compound & symmetry & case & method & remark & result & experiment \\
\hline
YReRu$_2$Si$_2$ & #65 & +2% [100] uniaxial strain, lateral dimensions fixed & DFT (PBE) & - & average nearest-neighbor distance ⟨d$_{NN}$⟩ 2.573 Å; minimum first-shell coordination distance d$_{min}$ of Re 2.483 Å; longest Re–X distance (X = first-shell neighbor) 2.732 Å & - \\
Ge5Si3 & P3m1 & -3.6% uniaxial strain along [0001], other dimensions held & DFT (PBEsol) & - & strain energy E$_s$ 16.09 meV/atom; longitudinal stress in uniaxial tension (+) or compression (−) -6.530 GPa & - \\
niobium monophosphide & #225 & - & hybrid DFT (HSE06) & - & computed VBM–CBM gap 0.00 eV & NbP (non-centrosymmetric tetragonal, I41md): band gap 0 eV (metallic, no gap) \\
HfW$_3$Si$_3$Ge & #6 & - & MACE-MPA-0 (machine-learned potential) & - & incompressibility 199 GPa & - \\
InCuO & #67 & - & DFT (r2SCAN) & doubtful & mean density of states in a window of roughly ±0.2 eV centred on E$_F$ 0.080 states/eV per atom & - \\
CaMg$_2$Bi$_2$ & #164 & biaxial ε$_∥$ = +0.5%, (0001) plane & PBE+D3(BJ) & - & min. optical phonon freq. at Γ (imag. as negative) 61.62 cm^-1 & - \\
trigonal Te & P3221 & -1.6% biaxial strain in the (0001) plane & r²SCAN+D3(BJ) & - & strain energy E$_s$ 1.575 meV/atom; direction-averaged in-plane stress σ$_{ip}$ (positive for tension) -0.462 GPa & - \\
Sb$_4$O$_4$SeTe & #12 & - & LAK & doubtful: it includes the strain energy of another functional's geometry & formation energy per atom -0.80 eV atom⁻¹ & - \\